Calculated properties

[HSE06+D3(BJ)] 6R-TaSe2, ε_[11-20] = -1%, uniaxial: atomic volume = 20.0 A^3/atom [experiment: unstrained TaSe2 (P63/mmc): volume 21.67 Å³/atom (diffraction)]